Simulation summary

TPSS predicts that InGaPSb (space group R3m) has a N(E) within ~0.2 eV of EF of 0.143 states/eV per atom. rSCAN predicts that TaNb₄P₅ (space group Amm2, #38) has a N(E) within ~0.2 eV of EF of 0.197 states/eV per atom. PBEsol gives Ta2Nb3N5 (space group P-6m2) (+1.6% biaxial strain in the (0001) plane) (remark: doubtful) a N(E) within ~0.2 eV of EF of 0.090 states/eV per atom. r²SCAN predicts that GaBSb2 (space group R3m) (at 3 GPa) has a N(E) within ~0.2 eV of EF of 0.030 states/eV per atom. GFN1-xTB (tight binding) predicts that TaSi₄C₃Ge₂ (space group P3m1, #156) (at 0.5 GPa) has a N(E) within ~0.2 eV of EF of 0.413 states/eV per atom. r²SCAN gives PdNi (space group R3̄m, #166) (+2% biaxial strain in (0001), no Poisson relaxation) a N(E) within ~0.2 eV of EF of 0.580 states/eV per atom, a Fermi-surface average of vF of 4.937 10⁵ m/s, a spin polarisation of the electronic states near the Fermi level of -51.62 % and a maximum spin magnetic moment on a single atom of 1.005 μB. PBE+D3(BJ) gives Zr₂Te₂SeS (space group P3m1, #156) a N(E) within ~0.2 eV of EF of 0.241 states/eV per atom, an unscreened plasma energy averaged over polarisation directions of 2.119 eV, a bare in-plane plasma frequency ωp,ab of 2.557 eV, an intraband plasma energy for polarisation parallel to the c axis of 0.629 eV, an orientation-averaged ρλ product of 50.82 10⁻¹⁶ Ω m² and a resistivity–mean free path product in the basal plane of 35.36 10⁻¹⁶ Ω m². PBE gives KHg₄As₃ (space group P4/mmm, #123) a N(E) within ~0.2 eV of EF of 0.359 states/eV per atom. PBEsol predicts that TaSi₃C₂Ge₂ (space group Cm, #8) has a N(E) within ~0.2 eV of EF of 0.195 states/eV per atom. TPSS gives tungsten monophosphide (WP) (space group P6̄m2, #187) a N(E) within ~0.2 eV of EF of 0.385 states/eV per atom and a Fermi-surface average of vF of 6.811 10⁵ m/s. In experiments on unstrained Ni0.5Pt0.5 (alloy, Fm-3m), the ordered moment is 0.28 μB (for Ni, magnetic diffuse neutron scattering). PBEsol gives NiPt (space group P-6m2) (+1.2% uniaxial strain along [0001]) a N(E) within ~0.2 eV of EF of 1.746 states/eV per atom, a Fermi-surface average of vF of 2.477 10⁵ m/s, a spin polarisation of the electronic states near the Fermi level of -76.46 %, a maximum spin magnetic moment on a single atom of 0.851 μB and a tension-positive uniaxial stress of 3.253 GPa. PBEsol gives PdNi₂ (space group Immm, #71) a N(E) within ~0.2 eV of EF of 1.626 states/eV per atom, a Fermi-surface average of vF of 2.471 10⁵ m/s, a spin polarisation of the electronic states near the Fermi level of -80.62 % and a maximum spin magnetic moment on a single atom of 0.705 μB. PBEsol gives In₂NP (space group R3̄m, #166) a N(E) within ~0.2 eV of EF of 0.289 states/eV per atom. optB86b-vdW gives TaSbSe5 (space group I4mm) a N(E) within ~0.2 eV of EF of 0.434 states/eV per atom. PBE predicts that TiVCo₂ (space group Pmm2, #25) (in the TiTaCo₂ lattice) has a N(E) within ~0.2 eV of EF of 1.311 states/eV per atom, a Fermi-surface average of vF of 2.137 10⁵ m/s, a spin polarisation of the electronic states near the Fermi level of 6.35 % and a maximum spin magnetic moment on a single atom of 0.394 μB. rSCAN predicts that CrMoN2 (space group P3m1) (+2.25% shear strain between [11-20] and [0001]) (remark: doubtful) has a N(E) within ~0.2 eV of EF of 0.543 states/eV per atom. r²SCAN gives RuNiBi2 (space group P-3m1) a N(E) within ~0.2 eV of EF of 0.655 states/eV per atom. PBEsol gives TiWN₂ (space group P6̄m2, #187) (+2% biaxial strain in (0001), no Poisson relaxation) (remark: doubtful: the average over energy may be far from the value at the Fermi level itself, and can even change the other way) a N(E) within ~0.2 eV of EF of 0.493 states/eV per atom. LAK predicts that MgYAuIn (space group F4̄3m, #216) has a N(E) within ~0.2 eV of EF of 0.305 states/eV per atom and a Fermi-surface average of vF of 8.987 10⁵ m/s. PBEsol predicts that Nb₂CO (space group P6̄m2, #187) has a N(E) within ~0.2 eV of EF of 0.126 states/eV per atom. SCAN gives GeCo (space group Pm3̄m, #221) a N(E) within ~0.2 eV of EF of 0.254 states/eV per atom, a Fermi-surface average of vF of 7.803 10⁵ m/s, a spin polarisation of the electronic states near the Fermi level of 26.51 % and a maximum spin magnetic moment on a single atom of 0.990 μB. PBE gives kotulskite (palladium monotelluride) a N(E) within ~0.2 eV of EF of 0.488 states/eV per atom and a Fermi-surface average of vF of 6.021 10⁵ m/s. PBE gives LaPd₂Ge₂ (space group I4/mmm, #139) (+1% [100] uniaxial strain) a N(E) within ~0.2 eV of EF of 0.539 states/eV per atom, an energy relative to the unstrained structure of 0.593 meV per atom and a tension-positive uniaxial stress of 1.046 GPa. PBEsol gives Rh4PAs (space group R-3m) a N(E) within ~0.2 eV of EF of 0.333 states/eV per atom. PBE predicts that β-elemental tin (space group I4₁/amd, #141) has a N(E) within ~0.2 eV of EF of 0.506 states/eV per atom and a Fermi-surface average of vF of 12.40 10⁵ m/s. SCAN gives TiNbO₄ (space group Cmmm, #65) a N(E) within ~0.2 eV of EF of 0.535 states/eV per atom. LDA gives CdGeO₂I₂ (space group Pmm2, #25) a N(E) within ~0.2 eV of EF of 0.236 states/eV per atom. AM05 predicts that NbOSe (space group Cmmm, #65) has a N(E) within ~0.2 eV of EF of 0.540 states/eV per atom. r²SCAN predicts that Ag₂Cu₂Al (space group Immm, #71) (+2.4% biaxial strain in (100), no Poisson relaxation) has a N(E) within ~0.2 eV of EF of 0.266 states/eV per atom and an average in-plane normal stress (+ tensile, − compressive) of 5.580 GPa. PBEsol gives InNiPdSn (space group P3m1, #156) a N(E) within ~0.2 eV of EF of 0.515 states/eV per atom and a Fermi-surface average of vF of 5.712 10⁵ m/s. AM05 gives PtRuGeSi (space group Pm, #6) (in the PtNiGeSi lattice) a N(E) within ~0.2 eV of EF of 0.560 states/eV per atom. PBEsol predicts that rock-salt lanthanum monoarsenide (space group Fm3̄m, #225) (remark: doubtful) has a N(E) within ~0.2 eV of EF of 0.116 states/eV per atom.